## WVN<sub>2</sub> in Pmm2, #25
PBEsol results
bulk modulus B<sub>0</sub>: 378 GPa

## fcc nickel
PBEsol results
polycrystalline longitudinal elastic wave velocity v<sub>l</sub>: 6.354 km/s
v<sub>t</sub> (polycrystal): 3.446 km/s
elastic-constant Debye temperature T<sub>D</sub>: 524.4 K
expt.: longitudinal speed of sound = 5608 m/s (293 K, unmagnetized, soft), transverse speed of sound = 2960 m/s (from measured elastic properties), Debye temperature = 450 K (face-centered cubic, calorimetric, low-temperature specific heat)

## CaF2-type nickel disilicide, at 4.5 GPa
r2SCAN results
mean atomic volume: 12.8 Å³/atom
expt.: NiSi2 (Fm-3m) at ambient pressure: volume = 13.17 Å³/atom (diffraction)

## wurtzite gallium(III) antimonide, -0.5% uniaxial strain along [11-20]
r2SCAN results
remark: doubtful: the cell may not be fully relaxed
strain energy: 0.266 meV atom⁻¹
uniaxial stress (+ tensile, − compressive): -0.339 GPa

## ferroelectric orthorhombic zirconium oxide
SevenNet-l3i5 (machine-learned potential) results
mean atomic volume: 11.8 Å³/atom
expt.: volume = 11.28 Å³/atom (diffraction)

## LiLaIn<sub>6</sub> in P4/mmm, #123, +3% uniaxial strain along [110], other dimensions held
MACE-MPA-0 (machine-learned potential) results
strain energy: 4.028 meV atom⁻¹
uniaxial stress (+ tensile, − compressive): 1.625 GPa

## NbSn<sub>2</sub>S<sub>3</sub>Se<sub>3</sub> in P3m1, #156
PET-OMat-S (machine-learned potential) results
remark: doubtful: it includes the strain energy of another functional's geometry
formation energy per atom: -0.49 eV/atom

## CoPt4Ni3Si8 in Pm, +2.4% uniaxial strain along [001]
PBE results
strain averaged over the two transverse directions: -0.734 %

## TiO2 in Fd-3m, at 4.5 GPa
MACE-MPA-0 (machine-learned potential) results
mean atomic volume: 23.6 Å³/atom
expt.: TiO2 (P42/mnm) at ambient pressure: volume = 10.40 Å³/atom (diffraction)

## HfRu<sub>2</sub>MoO<sub>8</sub> in P2/m, #10
LAK results
remark: doubtful: it includes the strain energy of another functional's geometry
formation energy per atom: -2.10 eV/atom

## K<sub>3</sub>TaNb<sub>2</sub>O<sub>9</sub> in Cm, #8, +2% biaxial strain in the (001) plane
SevenNet-0 (machine-learned potential) results
mean atomic volume: 13.8 Å³/atom

## Na<sub>3</sub>CaYSe<sub>4</sub> in P-43m, #215
SevenNet-l3i5 (machine-learned potential) results
remark: without LO-TO splitting
highest optical phonon frequency at Γ: 241 cm⁻¹

## InGaSSe in P3m1, #156
HSE06@PBE results
calculated E<sub>gap</sub>: 1.39 eV

## Ta<sub>3</sub>VO<sub>10</sub> in Amm2, #38
r2SCAN results
distance from tantalum to the furthest atom in its first coordination sphere: 2.017 Å

## cadmium diiodide, 2D sheet
PBEsol results
calculated smallest valence-to-conduction band gap at the same k-point: 2.647 eV

## PtNi<sub>2</sub> in I4/mmm, #139, +1.6% uniaxial strain along [110]
MEAM (force field) results
remark: doubtful: it relaxed to a cell whose proportions differ from the given one's by over 8%
mean atomic volume: 12.5 Å³/atom

## rock-salt EuS in Fm-3m, -1.6% uniaxial strain along [111]
PBEsol results
remark: doubtful
N(E) within ~0.2 eV of E<sub>F</sub>: 0.715 states/eV per atom
spin polarization P close to the Fermi level: 82.16 %

## SnPt2S2Te3Se, sheet, -2.4% uniaxial strain along a shortest lattice vector
PBEsol results
m<sub>h</sub>* (harmonic average over directions): 0.544 m_0
strain energy: 4.921 meV atom⁻¹
uniaxial stress (tension positive): -1.521 N/m

## TaNbN<sub>2</sub> in P3m1, #156
r2SCAN results
remark: doubtful: it includes the strain energy of another functional's geometry
formation energy per atom: -0.94 eV/atom

## SnSi3Se8 in P-4
PBEsol results
calculated smallest valence-to-conduction band gap at the same k-point: 1.580 eV

## Y<sub>2</sub>Cr<sub>2</sub>Al<sub>2</sub>O<sub>9</sub> in Pbam, #55
PBE+U results
maximum atom-resolved spin moment: 2.890 μ_B

## beta-Y2Si2O7 in C2/m, +1% uniaxial strain along [010]
PBEsol results
mean atomic volume: 13.0 Å³/atom
expt.: unstrained Y2Si2O7 (C2/m): volume = 12.91 Å³/atom (100 K, diffraction)

## SiO2 in Ima2, +1.5% uniaxial strain along [100]
PBEsol results
calculated smallest valence-to-conduction band gap at the same k-point: 5.960 eV
expt.: unstrained SiO2 (P42/mnm): optical gap = 8.75 eV (single crystal, 290 K, optical absorption threshold)

## Ru<sub>3</sub>Sb<sub>4</sub> in C2/m, #12, +2.25% uniaxial strain along [010]
PBE results
N(E) within ~0.2 eV of E<sub>F</sub>: 0.585 states/eV per atom